Calculated properties

When PdPtGeSi (space group Pmn21) (2 + 2 superlattice) is calculated with PET-OMAD-S (machine-learned potential), the Hill-averaged shear modulus GH is 57.65 GPa and the Hill-averaged Young's modulus is 154.3 GPa.

Experimentally, AlP (F-43m) has a band gap of 2.45 eV (300 K, indirect absorption edge). When zincblende AlP is calculated with HSE06@PBE, the theoretical energy band gap is 2.3 eV.

When a 2D sheet of Sc2SeTe2 is calculated with PBE+D3(BJ), the theoretical energy band gap is 0.6 eV.

We ran rSCAN on PtNiSi2 (space group Pmc21) (remark: doubtful: it includes the strain energy of another functional's geometry) and found that its enthalpy of formation is -0.6 eV/atom.

When CdNiO2 (space group P3m1) is calculated with MACE-MPA-0 (machine-learned potential), the cell volume per atom is 14 Å³/atom.

When Ga4SbPAs2 (space group Pc) (SL with (m, n) = (2, 2)) is calculated with DFT (PBEsol), the ρ_calc is 5.178 g cm⁻³, the mean nearest-neighbour distance is 2.424 angstrom, the a-axis length is 6.982 angstrom, the unit-cell parameter b is 8.102 angstrom, the unit-cell parameter c is 6.982 angstrom and the lattice parameter β (conventional cell) is 109.2 degrees.

When Cd3ZnS2Te2 (space group Pm) is calculated with DFT (PBE) (remark: doubtful: the gap is so narrow that the bands may be inverted), the hole effective mass (harmonic mean over directions) is 0.141 m_e.

We ran DFT-LDA on a 2D sheet of VAsBr (2L, parallel, top-layer As over bottom-layer Br) (remark: doubtful) and found that its work function Φ is 4.4 eV.

When Zn2SSe (space group P-4m2) is calculated with DFT (PBE) (remark: doubtful: it includes the strain energy of another functional's geometry), the enthalpy of formation is -0.8 eV/atom.

We ran MACE-MPA-0 (machine-learned potential) on FeCoPt (space group I4mm) and found that its K0 is 197 GPa.

We ran SevenNet-0 (machine-learned potential) on In2GaAlAs2P2 (space group Pmm2) (SL with (m, n) = (2, 2)) and found that its cell volume per atom is 25 Å³/atom.

We ran PET-OMAD-S (machine-learned potential) on Ti6AlInC2 (space group Pmma) (SL with (m, n) = (2, 2)) and found that its Hill-averaged shear modulus GH is 85.61 GPa and its Hill-averaged Young's modulus is 215.2 GPa.